First-principles data

PdIr2Si3 (space group P4mm)
functional: DFT-LDA
V/N: 13.6 Å3/atom

Na2CuF4 (space group P21/c), -1.5% biaxial strain in the (100) plane
functional: PET-OMat-S (machine-learned potential)
V/N: 12.6 Å3/atom
expt.: unstrained Na2CuF4 (P21/c): volume 12.26 Å³/atom (diffraction)

tetragonal Sc2O2Te (space group I4/mmm, tetragonal)
functional: rSCAN
V/N: 16.2 Å3/atom

ZnAl2SiO6 (space group P-3m1)
functional: PBE+D3(BJ)
V/N: 10.3 Å3/atom

trigonal Cd2ZnSeTe2 (space group P3m1, trigonal), ε_biax = +1.5% in the (0001) plane
functional: Stillinger-Weber (force field)
V/N: 30.5 Å3/atom

monoclinic GeSi5N8 (space group Pm, monoclinic), ε_biax = -0.8% in the (010) plane
functional: GFN1-xTB (tight binding)
V/N: 11.4 Å3/atom

trigonal NbWS3Se (space group P3m1, trigonal)
functional: r2SCAN+rVV10
V/N: 19.5 Å3/atom

tetragonal MoAs (space group I41md, tetragonal), ε_biax = -0.5% in the (001) plane
functional: DFT (PBE)
V/N: 16.5 Å3/atom

Ta3WC4 (space group C2/c)
functional: PET-MAD-S 1.6 (machine-learned potential)
V/N: 10.9 Å3/atom

rhombohedral Ca3BN2Br3 (space group R32, rhombohedral), ε_biax = +3% in the (0001) plane
functional: PET-MAD-S 1.6 (machine-learned potential)
V/N: 25.9 Å3/atom

tetragonal Ga2AsSb (space group P-4m2, tetragonal), at 0.5 GPa
functional: PET-OMat-S (machine-learned potential)
V/N: 26.6 Å3/atom

orthorhombic BaPbSn2O6 (space group Amm2, orthorhombic), ε_biax = +2% in the (001) plane
functional: optB88-vdW
V/N: 15.1 Å3/atom

SC16 GaAs (space group Pa-3), at 3 GPa
functional: DFT (r2SCAN)
V/N: 20.3 Å3/atom
expt.: GaAs (F-43m) at ambient pressure: volume 22.59 Å³/atom (diffraction)

zinc-blende ZnSe
functional: DFT (r2SCAN)
V/N: 22.6 Å3/atom
expt.: volume 22.55 Å³/atom (diffraction)

orthorhombic ScPb2TaO6 (space group Pmm2, orthorhombic), -3% uniaxial strain parallel to [100]
functional: SevenNet-0 (machine-learned potential)
V/N: 14.6 Å3/atom

cubic ZrNbF6 (space group Fm-3m, cubic)
functional: SevenNet-0 (machine-learned potential)
V/N: 19.2 Å3/atom

trigonal Bi3Se2S (space group P-3m1, trigonal)
functional: PET-MAD-S 1.6 (machine-learned potential)
V/N: 27.1 Å3/atom

rhombohedral TiWCP (space group R3m, rhombohedral)
functional: DFT (r2SCAN)
V/N: 12.7 Å3/atom

hexagonal TiN (space group P63/mmc, hexagonal)
functional: DFT (PBE)
V/N: 9.9 Å3/atom
expt.: TiN (Fm-3m): volume 9.51 Å³/atom (diffraction)

CaFeGa (space group P-3m1)
functional: DFT (PBE)
V/N: 20.8 Å3/atom

hexagonal MnSe (space group P63/mmc, hexagonal), at 4 GPa
functional: DFT (r2SCAN)
remark: not the ground state; doubtful: it relaxed to a cell whose proportions differ from the given one's by over 8%
V/N: 19.6 Å3/atom
expt.: MnSe (P63mc) at ambient pressure: volume 24.70 Å³/atom (diffraction)

orthorhombic SbNbO4 (space group Pna21, orthorhombic), ε_biax = -0.5% in the (001) plane
functional: MACE-MPA-0 (machine-learned potential)
V/N: 14.4 Å3/atom
expt.: unstrained SbNbO4 (Pna21): volume 13.47 Å³/atom (diffraction)

hexagonal MoSSe (space group P-6m2, hexagonal), ε_biax = +0.8% in the (0001) plane
functional: PET-MAD-S 1.6+D3(BJ) (machine-learned potential)
V/N: 19.4 Å3/atom

orthorhombic Sc4AlN5 (space group Immm, orthorhombic)
functional: DFT (PBEsol)
V/N: 10.6 Å3/atom

hexagonal BiSb (space group P63mc, hexagonal)
functional: PBE+D3
V/N: 41.4 Å3/atom

α-BeCl2 (space group Ibam)
functional: rev-vdW-DF2
V/N: 21.7 Å3/atom
expt.: volume 22.58 Å³/atom (diffraction)

GaY3N4 (space group P3m1)
functional: DFT (PBE)
V/N: 16.6 Å3/atom

monoclinic Au4Ag (space group C2/m, monoclinic), +0.5% uniaxial strain parallel to [010]
functional: EAM (force field)
V/N: 16.9 Å3/atom

trigonal CdMnTe2 (space group P3m1, trigonal), at 1.5 GPa
functional: DFT (PBEsol)
V/N: 31.0 Å3/atom

rhombohedral LiMg (space group R-3m, rhombohedral)
functional: DFT (PBE)
V/N: 21.1 Å3/atom

Hg3S2Se (space group P3m1)
functional: DFT (PBE)
V/N: 28.1 Å3/atom

orthorhombic Ba3ZrTi2O9 (space group Cmm2, orthorhombic), at 2.5 GPa
functional: PET-OMat-S (machine-learned potential)
V/N: 13.8 Å3/atom